Cd6HfCa (#123), +1.6% uniaxial strain along [100], other dimensions held / DFT-PBEsol / density of states within about 0.2 eV of the Fermi level 0.609 states/eV per atom / energy relative to the unstrained cell 1.462 meV/atom / uniaxial stress, positive in tension 1.707 GPa
SbNbO4 (#14), started as P-1 / DFT (r2SCAN) / volume 14 Å³ per atom [expt.: SbNbO4 (Pna21): volume = 13.47 Å³/atom (diffraction)]
SnAl2SrO6 (#123) / MACE-MPA-0 (machine-learned potential) (remark: doubtful: the cell is unstable against strain in DFT) / elastic constant C44 34.90 GPa
PbInPtNa (#216) / PET-OMat-S (machine-learned potential) / shear modulus (Hill average) 12.98 GPa / Young's modulus (Hill average) 36.42 GPa / elastic constant C11 72.26 GPa / elastic constant C12 57.55 GPa / elastic constant C44 18.98 GPa / Poisson's ratio (Hill average) 0.403
ZrCa6O8 (#225) / DFT-PBEsol / volume 14 Å³ per atom
Rb2ClBr (#123), +3% biaxial strain in the (001) plane, other dimensions held / DFT-PBEsol / mean electronic relative permittivity 2.673 / long-wavelength refractive index (mean over directions) 1.635 / birefringence (extraordinary less ordinary index) -0.009
Nb3TaN4 (#166), at 4 GPa / SevenNet-l3i5 (machine-learned potential) / volume 11 Å³ per atom
Sc3Ga2N5 (R-3m) / DFT-PBE / mean electron effective mass 0.45 electron masses
Pd3CoSi4 (#6) / DFT-PBE / volume 14 Å³ per atom
La2In (P63/mmc), +2% biaxial strain in the (0001) plane / DFT-PBEsol / volume 32 Å³ per atom
GeBiSbTe4 (R3m), +2% biaxial strain in the (0001) plane / DFT-PBEsol (remark: doubtful) / density of states within about 0.2 eV of the Fermi level 0.270 states/eV per atom
WZ aluminium arsenide, +3% shear strain between [0001] and [11-20] / DFT-PBEsol / energy relative to the unstrained cell 1.995 meV/atom / shear stress 0.930 GPa
NbTa2HfSi4 (#25) / DFT (LDA) / formation energy -0.4 eV per atom
CaB6 (Pm-3m) / DFT-PBE / density 2.442 g/cm³ / mean distance to the nearest neighbour 1.870 Å / lattice constant a 4.148 Å / mean distance from the Ca site to its 24 nearest neighbours 3.050 Å [expt.: density = 2460 kg/m³ (CaB6 type), a = 4.144 Å (CaB6 type)]
MnCrP (#129) / DFT-PBE / density of states within about 0.2 eV of the Fermi level 0.994 states/eV per atom / spin polarisation near the Fermi level 17.12 % / largest spin moment on one atom 1.159 μB
calcium selenate (#180), on the lattice of CaSO4 / DFT-PBEsol / mean distance to the nearest neighbour 1.744 Å / mean distance from the Se site to its 4 nearest neighbours 1.635 Å
FeMgO2 (#47), +1% biaxial strain in the (001) plane / DFT-PBE / volume 10 Å³ per atom
MoWC (#119) / SevenNet-l3i5 (machine-learned potential) / bulk modulus 236 GPa
GaInN2 (#8) / PET-OMat-S (machine-learned potential) / volume 14 Å³ per atom
calcium bromide chloride (#10), +2.4% biaxial strain in the (001) plane / DFT-PBEsol / lattice constant a 6.683 Å / lattice constant b 4.324 Å / lattice constant c 6.299 Å / density 2.844 g/cm³ / mean distance to the nearest neighbour 2.780 Å / shortest distance from Br to its first shell of neighbours 2.876 Å
AlCl3 (R-3c) / r2SCANh / calculated smallest direct gap 4.591 eV
Zr2HfN3 (Immm), on the lattice of Zr2TiN3 / DFT (r2SCAN) / density of states within about 0.2 eV of the Fermi level 0.296 states/eV per atom
KGeAsCl2 (#187), at 1.5 GPa / DFT (LDA) / density of states within about 0.2 eV of the Fermi level 1.127 states/eV per atom
ZrHf3S8 (#12), +1% uniaxial strain along [001] / HSE06@PBE / calculated smallest direct gap 1.783 eV